Calculated properties

Formula, Symmetry, System, Method, Remark, Result, experiment
NaCa2AgBr6 (sodium calcium silver bromide), R3, -, r2SCAN meta-GGA, -, calculated widest band gap in the vicinity of the Fermi level 3.813 eV; calculated ε(lowest unoccupied) − ε(highest occupied) 3.813 eV, -
SiC, -, "P replacing Si (PSi) in a sheet, 4.17% P substitution", HISS, -, calculated widest band gap in the vicinity of the Fermi level 2.343 eV; calculated ε(lowest unoccupied) − ε(highest occupied) 1.190 eV; net spin magnetisation per cell 1 μ_B; largest single-site spin moment (m_max) 0.177 μ_B, -
elpasolite Rb2NaAlF6, Fm-3m, "Pb substituting for Al, 1 in 4", HSE06 hybrid DFT, -, calculated widest band gap in the vicinity of the Fermi level 4.354 eV; calculated ε(lowest unoccupied) − ε(highest occupied) 1.500 eV; net spin magnetisation per cell 1 μ_B; largest single-site spin moment (m_max) 0.391 μ_B, -
M-YTaO4, C2/c, "Rh substituting for Y, 1 in 4", HSE06 hybrid DFT, -, calculated widest band gap in the vicinity of the Fermi level 3.363 eV; calculated ε(lowest unoccupied) − ε(highest occupied) 3.363 eV, "undoped YTaO4 (C2/c): optical gap 5.0 eV (single crystal, absorption edge from Tauc plots of polarized transmittance)"
RhPCl2, -, "As replacing P (AsP) in a sheet, substitution level 1/9", HSE06 hybrid DFT, -, calculated widest band gap in the vicinity of the Fermi level 3.058 eV; calculated ε(lowest unoccupied) − ε(highest occupied) 3.058 eV, -
InGa7P5As3, Cm, -, HSE06 hybrid DFT, -, calculated widest band gap in the vicinity of the Fermi level 1.911 eV; calculated ε(lowest unoccupied) − ε(highest occupied) 1.911 eV, -
AuGaS2 (gold gallium sulfide), Cc, "Sn replacing Ga (SnGa), substitution level 1/8", HSE06 hybrid DFT, -, calculated widest band gap in the vicinity of the Fermi level 0.757 eV; calculated ε(lowest unoccupied) − ε(highest occupied) 0.757 eV; net spin magnetisation per cell 1 μ_B; largest single-site spin moment (m_max) 0.179 μ_B, -
chalcopyrite AgGaSe2, I-42d, -, vdW-DF2, -, calculated widest band gap in the vicinity of the Fermi level 0.340 eV; calculated ε(lowest unoccupied) − ε(highest occupied) 0.340 eV, "band gap 1.8 eV (powder, optical band gap)"
In7GaTe3Se5, P3m1, "neutral Se-site vacancy (VSe) (site 1 of 5), 48-site supercell", HSE06+D3(BJ), -, calculated widest band gap in the vicinity of the Fermi level 0.682 eV; calculated ε(lowest unoccupied) − ε(highest occupied) 0.682 eV, -
MgZn3SeTe3, R3m, -, r2SCAN meta-GGA, -, calculated widest band gap in the vicinity of the Fermi level 1.920 eV; calculated ε(lowest unoccupied) − ε(highest occupied) 1.920 eV, -
Cs2LiBiCl6 (cesium lithium bismuth chloride), Fm-3m, "As replacing Bi (AsBi), substitution level 1/4", HSE06 hybrid DFT, -, calculated widest band gap in the vicinity of the Fermi level 4.330 eV; calculated ε(lowest unoccupied) − ε(highest occupied) 4.330 eV, -
AgAlS2, P3m1, "Ge substituting for Al, 11.1% Ge", HSE06 hybrid DFT, doubtful, calculated widest band gap in the vicinity of the Fermi level 1.252 eV, "undoped AgAlS2 (chalcopyrite, I-42d): band gap 3.13 eV"
hexagonal delafossite YCuO2, -, "Na replacing Cu (NaCu), substitution level 1/8", r2SCAN meta-GGA, -, calculated widest band gap in the vicinity of the Fermi level 2.777 eV; calculated ε(lowest unoccupied) − ε(highest occupied) 2.777 eV, undoped YCuO2 (phase not stated): optical gap 3.5 eV
Cs2NaGaF6 (cesium sodium gallium fluoride), R-3m, -, AK13, -, calculated widest band gap in the vicinity of the Fermi level 8.859 eV; calculated ε(lowest unoccupied) − ε(highest occupied) 8.859 eV, -
MgAg2SnSe4 (magnesium silver tin selenide), I-4, "Ga replacing Sn (GaSn), substitution level 1/4", r2SCAN meta-GGA, -, calculated widest band gap in the vicinity of the Fermi level 0.834 eV; calculated ε(lowest unoccupied) − ε(highest occupied) 0.000 eV, -
Cu3Nb2O8, P-1, -, HSE12, not the ground state; doubtful, calculated widest band gap in the vicinity of the Fermi level 3.833 eV, "Cu3Nb2O8 (P-1): band gap 2.5 eV (film, 145 nm, 295 K, UV-vis absorption edge)"